Simulation summary

Compound & Symmetry & System & Method & Remark & Result & experimental value \\
\hline
MnGaGe & P4/nmm & - & HSE06 & without LO-TO splitting & ω_max(Γ) 241 cm⁻¹ & - \\
α-quartz GeO2 & P3121 & -1.5% biaxial strain in the (0001) plane & r2SCAN & - & min. optical phonon freq. at Γ (imag. as negative) 127.3 cm⁻¹; mean electronic dielectric constant ε∞ 2.990; long-wavelength refractive index n∞ averaged over polarisation directions 1.729; extraordinary minus ordinary refractive index 0.037 & unstrained GeO2 (P42/mnm): electronic permittivity 4.1 (in the basal plane); unstrained GeO2 (hexagonal, P3121): size of the birefringence 0.04; unstrained GeO2 (quartz, P3121): refractive index 1.735 \\
InBiTe2 & R3m, No. 160 & - & HSE06 & - & V/N 35.2 Å³ per atom & - \\
Ba3LaO4 & C2/m, No. 12 & biaxially strained by -4.5% in the (001) plane & SevenNet-0 (machine-learned potential) & - & E_strained − E_unstrained 27.93 meV atom⁻¹; average in-plane stress (σxx + σyy)/2 (tensile > 0) -4.548 GPa & - \\
Hf3ZrCN3 & Immm & - & SCAN+rVV10 & - & electronic density of states near the Fermi level (within about 0.2 eV) 0.249 states/eV per atom & - \\
anti-NiAs-type NbN & - & - & PBEsol & - & min. optical phonon freq. at Γ (imag. as negative) 178.2 cm⁻¹ & - \\
CdSnSe2 & C2/m, No. 12 & - & PBEsol & - & V/N 24.2 Å³ per atom & - \\
Sr2SnI6 & C2/m, No. 12 & - & LDA & - & min. optical phonon freq. at Γ (imag. as negative) 13.14 cm⁻¹ & - \\
IrSnTe & P21/c & on the lattice of IrSnSe & HSE06 & - & computed band gap 0.58 eV & - \\
β-Ge3N4 & P63/m & -1% biaxial strain in the (10-10) plane & r2SCAN & - & static dielectric constant ε0 9.3 & Ge3N4 (phase not stated): static permittivity 6.5 (film) \\
CdTe & - & +3% uniaxial deformation along [110] & r2SCAN & without LO-TO splitting & ω_max(Γ) 136 cm⁻¹ & unstrained CdTe (F-43m): highest zone-centre phonon 141 cm⁻¹ (Raman scattering) \\
PdTa2S4Se2 & C2/m, No. 12 & - & rVV10 & - & min. optical phonon freq. at Γ (imag. as negative) 60.98 cm⁻¹ & - \\